We ran r2SCAN meta-GGA on high-temperature BaSiO3 and found that its calculated band-gap energy is 5.4 eV.
We ran rev-vdW-DF2 on Au8InSn2 (space group #12) and found that its average DOS within approximately ±0.4 eV of the Fermi level is 0.338 states/eV per atom.
We ran MS2 on Pt2Ge (space group #194) and found that its average DOS within approximately ±0.2 eV of the Fermi level is 0.457 states/eV per atom.
We ran r2SCAN meta-GGA on Ti2MnPt2CuSn2 (space group #115) (remark: doubtful) and found that its C13 is 135.0 GPa, its C33 is 168.1 GPa, its C44 is 51.01 GPa, its largest on-site spin moment is 3.654 Bohr magnetons, its Poisson's ratio (Voigt–Reuss–Hill average) is 0.382 and its polycrystalline longitudinal sound velocity is 4.236 km/s.
When Na2ScCrSe4 (space group #10) (ferromagnetic alignment) is calculated with AM05, the V/N is 22 Å³ per atom.
We ran DFT (PBEsol) on PdSi4 (space group #68) and found that its calculated band-gap energy is 0.0 eV.
We ran BLYP on RbCdCl2Br (space group #123) and found that its K0 is 26 GPa.
When BaIrCu2 (space group #166) is calculated with DFT (PBEsol), the K0 is 81 GPa.
We ran r2SCAN meta-GGA on La2CoNiCu2Si4 (space group #99) ((110) in-plane biaxial strain of -1.5%) and found that its V/N is 16 Å³ per atom.
When Ag2In2S3Te (space group #5) is calculated with DFT (PBEsol), the K0 is 56 GPa.
We ran DFT (PBEsol) on RaSrCaFeS6 (space group #216) (spin-polarized, FM) and found that its total magnetic moment per atom is 0.3 Bohr magnetons per atom.
When As2S2Se (space group #160) ((0001) in-plane biaxial strain of -1%) is calculated with rev-vdW-DF2, the hole effective mass mh* harmonically averaged over directions is 0.621 m₀, the E_strain is 1.843 meV per atom and the avg. in-plane stress (+ = tension) is -1.377 GPa.
When Ag3TaSeTe3 (space group R3m) is calculated with DFT (PBEsol), the calculated minimum vertical band gap is 0.421 eV.
When α-tetrathiafulvalene (C6H4S4) (space group P21/c) (at 4 GPa) is calculated with r2SCAN+D3(BJ), the a-axis lattice constant is 6.970 angstrom, the b-axis lattice constant is 3.596 angstrom, the c is 12.98 angstrom, the ρ is 2.123 g/cm^3, the mean nearest-neighbour distance is 1.302 angstrom and the shortest C–neighbor distance in the first coordination shell is 1.077 angstrom. Measurements on C6H4S4 (P21/c) find a = 7.364, b = 4.023, c = 13.922 Å (295 K, X-ray diffraction, on the paper's own axes).
We ran DFT (PBEsol) on LiNbCoAl (space group F-43m) (-1.6% uniaxial strain along [110]) and found that its V/N is 13 Å³ per atom.
When Ca3SiO (space group #74) ((010) in-plane biaxial strain of -3%) is calculated with r2SCAN meta-GGA, the E_strain is 20.49 meV per atom and the avg. in-plane stress (+ = tension) is -5.432 GPa.
We ran r2SCAN meta-GGA on YPd5Se (space group #123) and found that its V/N is 17 Å³ per atom.
We ran BEEF-vdW on SrBi2TiO6 (space group R3) and found that its onset energy of strong light absorption (abs. coeff. 10/μm) is 2.978 eV, its reflectance R at λ = 589 nm is 21.79 %, its real refractive index (589 nm) is 2.751, its extinction coefficient k at 589 nm is 0.000, its real refractive index (193 nm) is 1.711 and its extinction coefficient k at 193 nm is 1.781.
We ran PET-MAD-S 1.6 (machine-learned potential) on Ga2B2P3Sb (space group #160) and found that its K0 is 102 GPa.
When Mn2PtPdNi2 (space group #123) (at a pressure of 4 GPa) is calculated with MS1, the total magnetic moment per atom is 1.7 Bohr magnetons per atom.
We ran rev-vdW-DF2 on Pb2Bi2S5 (space group #156) (P3m1 configuration, 21% heteroatomic pairs) and found that its ρ is 7.060 g/cm^3, its mean nearest-neighbour distance is 2.818 angstrom, its a-axis lattice constant is 4.121 angstrom and its c is 31.75 angstrom. Experiment gives Pb2Bi2S5 (cosalite, Pnma) a density of 7.12 g/cm³ (calculated from X-ray cell).
When Zr6GaN (space group #148) is calculated with MACE-MPA-0 (machine-learned potential) (remark: without LO-TO splitting), the highest phonon wavenumber at q = 0 (without LO–TO splitting) is 457 1/cm.
When ScCrW4 (space group Cm) (at 3 GPa) is calculated with r2SCAN meta-GGA, the a-axis lattice constant is 10.05 angstrom, the b-axis lattice constant is 3.118 angstrom, the c is 6.311 angstrom, the ρ is 14.76 g/cm^3, the mean nearest-neighbour distance is 2.648 angstrom and the shortest Sc–neighbor distance in the first coordination shell is 2.753 angstrom.
We ran HSE06 hybrid DFT on NpNi2Ge2 (space group #123) and found that its largest on-site spin moment is 3.239 Bohr magnetons.